First-principles data

Crystal & Symmetry & Case & Functional & Remark & Result & experimental value \\
\hline
Mg3ZnSn2O8 & R-3m & - & MACE-MPA-0 (machine-learned potential) & - & ΔE_f -2.18 eV/atom & - \\
TaNb3As2Sb2 & Pmm2 & - & PET-OMat-S (machine-learned potential) & - & ΔE_f -0.32 eV/atom & - \\
HfGeO4 & Cmmm & - & PW91 & - & calculated band-gap energy 1.70 eV & - \\
BaInAlO4 & R3m, rhombohedral & - & MACE-MPA-0 (machine-learned potential) & without LO-TO splitting & highest-frequency Γ mode without LO–TO splitting 722 1/cm & - \\
marcasite-type OsP2 & Pnnm, orthorhombic & - & PBEsol & without LO-TO splitting & highest-frequency Γ mode without LO–TO splitting 537 1/cm & - \\
K2NiO2 & I4/mmm, tetragonal & biaxially strained by -1.2% in the (001) plane & SevenNet-l3i5 (machine-learned potential) & without LO-TO splitting & highest-frequency Γ mode without LO–TO splitting 840 1/cm & - \\
GeSiO4 & Cmmm, orthorhombic & - & HSE06 & - & calculated band-gap energy 5.09 eV & - \\
W2S3Se & - & 2D slab & HSE06 & doubtful & CBM depth below vacuum 3.43 eV & - \\
HfO2 & Pnma, orthorhombic & - & GLLB-SC & doubtful & directionally averaged hole effective mass (harmonic mean) 4.209 m₀ & - \\
Hf4Zr2CS5 & Cm, monoclinic & - & r2SCAN & - & N(E) within ~0.4 eV of E_F 0.362 states/eV per atom & - \\
ZrTi3Si4 & Pm, monoclinic & biaxially strained by +1.5% in the (001) plane & r2SCAN+rVV10 & - & N(E) within ~0.2 eV of E_F 0.273 states/eV per atom & - \\
AgAl & R-3m, rhombohedral & optimized from the CuPt prototype & LAK & - & N(E) within ~0.2 eV of E_F 0.296 states/eV per atom & - \\
perovskite RbMnF3 & Pm-3m & +2% biaxial strain in the (001) plane & AM05 & - & net spin moment 0.00 μB per atom & - \\
Hf2Mo2CN3 & P-6m2, hexagonal & uniaxial strain ε = -1.5% along [11-20] & PBEsol & - & N(E) within ~0.2 eV of E_F 0.487 states/eV per atom; E_strain 3.218 meV per atom; uniaxial normal stress (compression negative) -6.211 GPa & - \\
ScInAlN3 & Cm, monoclinic & biaxially strained by -3.6% in the (001) plane & PBE & doubtful & directionally averaged hole effective mass (harmonic mean) 0.830 m₀ & - \\
ScN & P6_3/mmc, hexagonal & - & LDA & - & minimum optical phonon frequency ω_min at the Γ point (imaginary modes negative) 246.6 1/cm & - \\
TaNbC2 & Imma, orthorhombic & - & PBE & - & ΔE_f -0.64 eV/atom & - \\
Mo2S3Se & - & 2D slab, under an in-plane biaxial strain of +1% & SCAN & doubtful & CBM depth below vacuum 4.66 eV & - \\
Si & C2/m, monoclinic & biaxially strained by -0.8% in the (001) plane & r2SCAN & - & atomic volume 20.7 A^3/atom & unstrained Si (Fd-3m): volume = 20.02 Å³/atom (300 K, diffraction) \\
SnGeN2 & Ima2, orthorhombic & biaxially strained by -0.75% in the (001) plane & vdW-DF-C09 & - & directionally averaged hole effective mass (harmonic mean) 0.537 m₀; E_strain 1.164 meV per atom; mean in-plane stress σ_∥ (positive = tensile) -1.803 GPa & - \\
Ga3AlAs4 & P3m1 & +1.5% uniaxial strain along [0001] & MACE-MPA-0+D3(BJ) (machine-learned potential) & - & atomic volume 23.1 A^3/atom & - \\
Sn2GeSiO8 & Cmmm, orthorhombic & uniaxial strain ε = +1.2% along [001] & PBEsol & - & low-frequency dielectric constant 13.7 & - \\
thiospinel CuTi2S4 & - & biaxially strained by -2% in the (001) plane & LDA & - & atomic volume 16.4 A^3/atom & unstrained CuTi2S4 (Fd-3m): volume = 17.89 Å³/atom (293 K, diffraction) \\
AuAg2Bi2 & Cmce, orthorhombic & external pressure of 2 GPa & PBE & - & N(E) within ~0.2 eV of E_F 0.414 states/eV per atom & - \\